First-principles data

formula, symmetry, case, method, remark, atomic volume [Å^3/atom], measured
monoclinic In3GaTeS3, #6, -, LDA, doubtful: it relaxed to a cell whose proportions differ from the given one's by over 8%, 23.6, -
tetragonal MgAl2Se4, #121, -, r2SCAN+D4, -, 24.8, -
monoclinic AlB2N3, #8, uniaxially strained by -3% along [100], r2SCAN+rVV10, -, 8.4, -
rhombohedral nickel(II) oxide (NiO), #166, uniaxially strained by -2% along [1-100], PBEsol, -, 8.7, unstrained NiO (Fm-3m): volume = 9.12 Å³/atom (diffraction)
In3Ga5P2As6, R3m, -, PET-OMAD-S (machine-learned potential), -, 24.1, -
zinc-blende boron phosphide, -, ε_biax = -2% in the (110) plane, GFN1-xTB (tight binding), -, 11.6, unstrained BP (F-43m): volume = 11.77 Å³/atom (diffraction)
monoclinic fluorine (F), #12, at 4.5 gigapascals, rVV10, -, 11.1, -
InB2As2Sb, Imm2, -, PET-OMAD-S (machine-learned potential), -, 18.7, -
hexagonal zinc oxide (ZnO), #186, -, r2SCAN, -, 11.8, -
tetragonal lutetium niobate (LuNbO4), #125, -, PBEsol, -, 11.5, -
monoclinic ScBi3Se4Cl4, #8, -, rVV10, -, 29.3, -
hexagonal LaAgCuGa3, #187, -, LDA, -, 17.7, -
tetragonal diplatinum silicide (Pt2Si), #139, -, LDA, -, 15.1, volume = 15.49 Å³/atom (diffraction)
Sc4Ir2Pt, R-3m, -, PBEsol, -, 18.4, -
SrAl2GaSi, I4mm, -, rev-vdW-DF2, -, 20.8, -
AgCuZnGeTe4, I-4, -, HSE06, -, 29.1, -
KTlIn2F4, Pm, -, PET-MAD-S 1.6 (machine-learned potential), -, 19.5, -
cubic Cu3AsS4, #215, uniaxially strained by -1% along [110], PBEsol, -, 17.8, unstrained Cu3AsS4 (Pmn21): volume = 18.37 Å³/atom (diffraction)
tetragonal GePdNi2Si2, #99, -, PBEsol, -, 13.2, -
monoclinic CdInGaSe2Te2, #5, -, MACE-MPA-0 (machine-learned potential), -, 32.5, -
monoclinic SrMgPO4F, #15, -, PBEsol, -, 12.2, -
trigonal LaYGa2Al2, #164, -, PBEsol, -, 22.2, -
cubic Ag3SbO4, #218, uniaxially strained by +2% along [110], HSE06, -, 15.9, -
CsPN2, Fd-3m, -, MACE-MPA-0 (machine-learned potential), -, 14.4, -